Calculated properties

CeRuPO (P4/nmm, no. 129) by DFT (LDA) -> calculated band gap 0.00 eV [experiment: band gap = 0 eV (ZrCuSiAs type, a metal, no gap)]
Zn4GeS6 (Cc, no. 9), on the lattice of Zn4SiS6 by DFT-PBEsol -> calculated band gap 1.22 eV
Ta2NbMoCo8 (P3m1, no. 156) by DFT-PBEsol -> calculated band gap 0.00 eV
WSSe, sheet by GLLB-SC -> calculated band gap 2.22 eV
HgPbO3 (R32, no. 155), -2% biaxial strain in the (0001) plane by DFT-r2SCAN -> calculated band gap 0.00 eV
Ga2Al4N3Sb3 (P3m1), at 0.5 GPa by rVV10 -> calculated band gap 0.00 eV
Si (C2/m), +2.4% uniaxial strain along [100] by DFT-PBE -> calculated band gap 0.35 eV [experiment: unstrained Si (cubic, Fd-3m): band gap = 1.12 eV (298 K)]
Ge5Si3 (P3m1, no. 156), +3.6% uniaxial strain along [1-100] by GFN1-xTB (tight binding) -> calculated band gap 0.00 eV
tetragonal YOCl (P4/nmm), +1.12% shear strain between [001] and [100] by GW (G0W0 from PBE) -> calculated band gap 6.83 eV
RbLiTa2O6 (R3), on the lattice of KLiTa2O6 by HSE06@PBE -> calculated band gap 4.62 eV
chalcopyrite magnesium silicon nitride (I-42d, no. 122), +2.25% biaxial strain in the (001) plane by DFT-PBE -> calculated band gap 3.59 eV [experiment: unstrained MgSiN2 (wurtzite-type superstructure, orthorhombic, Pna21): band gap = 5.6 eV (powder, X-ray absorption and emission spectroscopy)]
VTaNb2N4 (P3m1), P3m1 order with 9% unlike pairs by DFT (LDA) -> calculated band gap 0.00 eV
SiGe (P-6m2, no. 187), +1.6% biaxial strain in the (0001) plane by GFN1-xTB (tight binding) -> calculated band gap 0.24 eV [experiment: Si0.5Ge0.5 (alloy, amorphous): optical gap = 1.43 eV (film, hydrogenated a-Si,Ge:H, about 50 at.% Ge, magnetron sputtered, Tauc plot)]
Ti5Al2C3 MAX phase by optB88-vdW -> calculated band gap 0.00 eV
Ge2Sb2Te5 (GST) (Cm, no. 8), +1.2% uniaxial strain along [001] by DFT-HSE06 (remark: doubtful: the gap is so narrow that the bands may be crossed or inverted) -> calculated band gap 0.04 eV [experiment: unstrained Ge2Sb2Te5 (phase not stated): optical gap = 0.5 eV (polycrystal, optical absorption)]
ScNbZr2F6 (Amm2, no. 38), at 1.5 GPa by PBEsol0 -> calculated band gap 0.00 eV